Simulation summary

1. Mn-Co-Ni compound MnCoNi (I4mm): SevenNet-l3i5 (machine-learned potential) (remark: not the ground state) V/N 11.0 Å³ per atom
2. Li<sub>3</sub>Sb (lithium antimonide) (Fm-3m), on the lattice of Li3Bi: vdW-DF-C09 bulk modulus B<sub>0</sub> 25 GPa
3. calcite-type SrCO<sub>3</sub> (R-3c), -3% uniaxial strain along [1-100]: DFT-PBEsol electron band mass 0.73 m0
4. Hf2Ti3N5 (C2/m), +2% biaxial strain in the (001) plane: DFT (r2SCAN) longest N bond length in the first coordination shell 2.254 Å, strain along the (001) plane normal -1.221 %
5. WMo<sub>3</sub>Se<sub>8</sub> (tungsten molybdenum selenide) (Imm2): rev-vdW-DF2 (remark: doubtful) electron band mass 0.53 m0
6. NaCl-type SnS: r2SCAN+SOC calculated energy band gap 0.16 eV [observed: SnS (orthorhombic distorted rocksalt): band gap 1.1 eV]
7. InGaPAs (P3m1), at 2 GPa: DFT-PBEsol ΔV/V -2.837 %
8. epsilon-InSe: PBE+D3(BJ) C33 33.18 GPa, C44 10.30 GPa
9. fluorite-type MgH<sub>2</sub>: WC V/N 8.8 Å³ per atom [observed: MgH2 (P42/mnm): volume 10.27 Å³/atom (diffraction)]
10. PbFCl-type NdOCl, +1.5% uniaxial strain along [100], other dimensions held: DFT-PBEsol magnetization M 1.00 Bohr magnetons per atom
11. CrNbC<sub>2</sub> (chromium niobium carbide) (P-6m2): DFT-PBE V/N 10.0 Å³ per atom
12. SnSi<sub>5</sub> (tin silicide) (P3m1): GFN1-xTB (tight binding) C44 30.78 GPa
13. LiBS2 (P3m1), +2% uniaxial strain along [0001]: DFT-PBEsol electron band mass 0.39 m0
14. HfSiC<sub>2</sub> (P6<sub>3</sub>mc): PET-MAD-S 1.6 (machine-learned potential) bulk modulus B<sub>0</sub> 161 GPa
15. MgZn<sub>3</sub>O<sub>4</sub> (magnesium zinc oxide) (Cm): PBE+D3 reciprocal of the direction-averaged inverse hole effective mass 0.642 m0
16. rock-salt LiH, +1.5% uniaxial strain along [110]: DFT (LDA) elastic strain energy 0.599 meV atom⁻¹, uniaxial stress (+ tensile, − compressive) 1.637 GPa
17. TiNBr (Cmmm), at 6 GPa: DFT-PBEsol D(E) averaged from about 0.2 eV below to about 0.2 eV above E<sub>F</sub> 0.270 states/eV per atom
18. zinc-blende InSb (F-43m): DFT-PBE bulk modulus B<sub>0</sub> 37 GPa [observed: bulk modulus 46 GPa (zincblende)]
19. Ni-Pt-Ag-Ru compound NiPtAg<sub>2</sub>Ru<sub>4</sub> (P4/mmm): DFT-PBE D(E) averaged from about 0.4 eV below to about 0.4 eV above E<sub>F</sub> 1.538 states/eV per atom
20. SnWO<sub>5</sub> (tin tungsten oxide) (Pmc2<sub>1</sub>), +1.6% biaxial strain in the (100) plane, other dimensions held: DFT-PBE electron band mass 0.87 m0
21. GeGa2Se2Te2 (R-3m): DFT (LDA) V/N 23.0 Å³ per atom
22. LiSbS<sub>2</sub> (Pmmm), at 8 GPa: DFT-PBEsol longest Li bond length in the first coordination shell 2.274 Å, ΔV/V -12.99 %
23. Pb<sub>2</sub>ZrTiO<sub>6</sub> (lead zirconium titanium oxide) (P4mm): DFT (LDA) ΔH<sub>f</sub> -2.65 eV/atom
24. GeSi<sub>4</sub>C<sub>5</sub> (R3m): GFN1-xTB (tight binding) electron band mass 0.43 m0
25. Ga3AsSb2 (Imm2), -2.4% uniaxial strain along [100], other dimensions held: PET-OMAD-S (machine-learned potential) lowest optical phonon frequency at Γ (imaginary shown as negative) 54.06 cm^-1
26. Pb<sub>4</sub>C<sub>3</sub>Ge (P3m1): optB88-vdW V/N 22.7 Å³ per atom
27. WS<sub>3</sub> (tungsten sulfide) (P4/ncc): DFT (r2SCAN) V/N 25.2 Å³ per atom
28. AsTaBr8 (P2/m): PET-OMat-S+D3(BJ) (machine-learned potential) V/N 29.8 Å³ per atom
29. SrMg2SnH8 (P-3m1): PET-OMat-S (machine-learned potential) (remark: without LO-TO splitting) highest optical phonon frequency at Γ 1455 cm^-1
30. FeCuC<sub>2</sub>O<sub>6</sub> (R-3), -1.5% biaxial strain in the (0001) plane: B3LYP calculated energy band gap 0.86 eV
31. Ti-Mo-Fe compound TiMo<sub>3</sub>Fe<sub>8</sub> (P3m1): DFT (LDA) D(E) averaged from about 0.4 eV below to about 0.4 eV above E<sub>F</sub> 1.382 states/eV per atom
32. Co<sub>2</sub>SSb<sub>2</sub>O (Pm), +1.5% biaxial strain in the (010) plane: DFT-PBE longest S bond length in the first coordination shell 2.503 Å, strain along the (010) plane normal -1.311 %